First-principles data

| Formula | Symmetry | Case | Method | Remark | Result | measured |
|---|---|---|---|---|---|---|
| FeSi-type RuSi | - | +1.5% biaxial strain in the (111) plane | GGA-PBEsol | - | calculated smallest direct gap 0.295 eV | unstrained RuSi (P213): band gap = 0.31 eV (activated resistivity) |
| AlGa3O6 | R3 | - | LDA | - | calculated smallest direct gap 3.542 eV | Al0.5Ga1.5O3 (alloy, monoclinic beta, C2/m): band gap = 5.15 eV (film, XPS energy loss onset) |
| HgGa2Te2Se2 | P1 | - | HSE03 | - | calculated smallest direct gap 1.366 eV; hole mass (harmonic mean over directions) 0.267 m_e | - |
| C8H8N18O8 | P-1 | +2% biaxial strain in the (001) plane, other dimensions held | r²SCAN+D4 | - | calculated smallest direct gap 1.967 eV | - |
| 1T-HfSe2 | P-3m1 | - | evGW@r²SCAN | - | calculated smallest direct gap 2.710 eV | smallest direct gap = 2.02 eV (1T, reflectivity) |
| La3Au3Bi4 | I-43d | at 0.5 GPa | HSE | - | calculated smallest direct gap 0.805 eV | - |
| CuScTe2 | P-4m2 | - | LDA | - | calculated smallest direct gap 1.723 eV | - |
| Zr5SSe9 | P3m1 | - | HISS | - | calculated smallest direct gap 2.060 eV | - |
| BaPbHgO2I2 | Cm | - | DD-r²SCANH | - | calculated smallest direct gap 4.126 eV | - |
| fluorite-type SnO2 | - | - | GGA-PBEsol | doubtful: two programs disagree under PBEsol | calculated smallest direct gap 1.610 eV | SnO2 (P42/mnm): band gap = 3.6 eV (300 K, optical) |
| anatase (TiO2) | - | - | HSE03 | - | calculated smallest direct gap 3.700 eV | smallest direct gap = 3.98 eV (anatase, experiment quoted from earlier work) |
| C6H12O2 | P-1 | - | HSEsol | - | calculated smallest direct gap 7.173 eV | - |